DFT results

crystal, symmetry, functional, formation enthalpy [eV atom⁻¹], measured
calcium oxide (CaO), P63/mmc, DFT (r2SCAN), -3.17, "CaO (Fm-3m): formation enthalpy -635 kJ/mol (298 K, Kubaschewski thermochemical tables)"
antifluorite potassium selenide, -, r2SCAN+rVV10, -1.29, "formation enthalpy -373 kJ/mol (CaF2 structure (C1), 298 K)"